Computed values

TiPdNi₄ (F4̄3m), ε_[001] = -1.2%, uniaxial | vdW-DF2 | average volume per atom: 13.2 A^3/atom
CoNi₃Sn₂ (P3̄m1), biaxial ε∥ = -2.4%, (0001) plane | DFT-r2SCAN | unit cell dimension a: 4.120 Å | cell parameter along the c axis: 5.311 Å | calculated density: 10.05 g cm⁻³ | mean NN distance: 2.483 Å | minimum first-shell distance around Sn: 2.398 Å | longest Sn–neighbour distance in the first coordination sphere: 2.793 Å
RuSi₂ (P4/mmm) | MACE-MPA-0 (machine-learned potential) | formation enthalpy: -0.42 eV atom⁻¹; vs experiment: RuSi2 (phase not stated): formation enthalpy -16 kcal/mol (298 K)
ZrGeSi₄N₈ (I4̄) | DFT-HSE06 (remark: doubtful: the cell is unstable against strain in DFT) | C11: 174.0 GPa | C12: 380.6 GPa | C13: 182.1 GPa | C33: 220.5 GPa | C44: 129.3 GPa
CsTmS₂ (P6₃/mmc) | DFT-HSE06 | average volume per atom: 28.4 A^3/atom
InAl₂P₂As (P3m1), in the unit cell of GaAl₂P₂As | DFT-HSE06 | calculated electronic band gap: 1.30 eV
Ag₂Ir₅ (I4/mmm) | DFT-r2SCAN | formation enthalpy: 0.13 eV atom⁻¹
manganese disulfide (MnS₂) (Fmm2) | r²SCAN+D3(BJ) | average volume per atom: 18.3 A^3/atom; vs experiment: MnS2 (Pa-3): volume 18.76 Å³/atom (diffraction)
TiCr₂Ag₉ (P4/mmm) | DFT-r2SCAN | incompressibility: 99 GPa
K₂TiN₂ (P3̄m1), biaxial ε∥ = -1.2%, (0001) plane | DFT-PBEsol | near-Fermi-level density of states (DOS, window half-width ≈ 0.2 eV): 0.427 states/eV per atom | strain energy: 3.067 meV atom⁻¹ | mean biaxial stress (tension positive): -2.289 GPa
C₃H₂₀Cl₂N₂O₅Pt (P1̄) | GW (G₀W₀@r²SCAN) | calculated lowest direct band-gap energy E_dir: 4.758 eV
V5Pd (C2/m), -2.25% biaxial strain in the (001) plane | DFT-PBEsol | average volume per atom: 12.9 A^3/atom
Ta4V5 (I4/mmm), on the lattice of Ta4Nb5 | DFT-PBEsol | incompressibility: 105 GPa
Sc2HfZr3Zn6 (I4mm), +1% biaxial strain in the (001) plane | DFT-r2SCAN | near-Fermi-level density of states (DOS, window half-width ≈ 0.4 eV): 0.652 states/eV per atom | strain energy: 0.872 meV atom⁻¹ | mean biaxial stress (tension positive): 0.835 GPa
Cd4GeSiO8 (P2/m), on the lattice of Cd4SnSiO8 | evGW@r²SCAN | calculated lowest direct band-gap energy E_dir: 2.024 eV
C₄H₁₆B₅NO₁₁ (P1), ε_biax = +1.5% in the (001) plane, all other strains zero | HSE06+D3 (remark: doubtful) | hole effective mass mh* harmonically averaged over directions: 8.998 m_e
zinc-blende boron nitride, sheared by +3.6% between the [110] and [001] axes | DFT-r2SCAN | threshold energy for strong absorption (10 per micrometer): 9.316 eV | reflectivity at 589 nm: 12.77 % | RI at 589 nm: 2.112 | extinction coefficient at 589 nm: 0.000 | RI at 193 nm: 2.340 | extinction coefficient at 193 nm: 0.000; vs experiment: unstrained BN (zincblende, F-43m): refractive index 2.117 (nominally at 540-590 nm)
TlYbSe₂ (P6₃/mmc) | DFT-r2SCAN (remark: 4f levels left out) | calculated lowest direct band-gap energy E_dir: 2.626 eV
Hf₆MnAsP (P6̄), NM calculation | DFT-PBEsol | near-Fermi-level density of states (DOS, window half-width ≈ 0.4 eV): 0.826 states/eV per atom
Y4CNS2 (P2/m), +0.8% biaxial strain in the (001) plane | PET-MAD-S 1.6 (machine-learned potential) | average volume per atom: 18.6 A^3/atom
CrBO₄ (I4̄) | PET-OMat-S (machine-learned potential) | C44: 27.33 GPa | ν_VRH: 0.172 | polycrystalline longitudinal sound velocity: 5.103 km/s | speed of sound (shear waves, polycrystal): 3.210 km/s | Debye temperature from elastic constants: 445.1 K
V₂Au (C2/m) | vdW-DF-cx | near-Fermi-level density of states (DOS, window half-width ≈ 0.2 eV): 1.008 states/eV per atom
TaMo₆ (I4/mmm) | mBEEF (remark: doubtful: it includes the strain energy of another functional's geometry) | formation enthalpy: -0.07 eV atom⁻¹
Rh2Au (P-3m1) | DFT-PBEsol | average volume per atom: 14.7 A^3/atom
Sr₃Ta₂HfO₉ (P3̄m1) | TM | average volume per atom: 13.4 A^3/atom
PtSn₄ (P3₁21) | PET-OMat-S (machine-learned potential) | average volume per atom: 25.2 A^3/atom; vs experiment: PtSn4 (Ccce): volume 23.39 Å³/atom (diffraction)
SrNiCuAu (Pm), ε_biax = +1% in the (100) plane, all other strains zero | PET-OMat-S (machine-learned potential) | strain energy: 1.914 meV atom⁻¹ | mean biaxial stress (tension positive): 1.415 GPa
Ga₂Al₄Sb₅P (P3m1) | DFT-r2SCAN | hole effective mass mh* harmonically averaged over directions: 0.187 m_e | median ħω of optical transitions: 3.896 eV
CaGa2S4 (I4/m) | PET-MAD-S 1.6 (machine-learned potential) | lowest q = 0 optical phonon frequency ν_opt (minus sign if imaginary): 43.65 cm⁻¹
TiMoInC (P6₃mc) | r²SCAN+SOC | average volume per atom: 14.6 A^3/atom
Hf3InO (Cmcm), -3% biaxial strain in the (001) plane | DFT-r2SCAN | average volume per atom: 17.0 A^3/atom
LaYAl₂O₆ (Imm2), at 3 gigapascals | rev-vdW-DF2 (remark: doubtful) | hole effective mass mh* harmonically averaged over directions: 1.036 m_e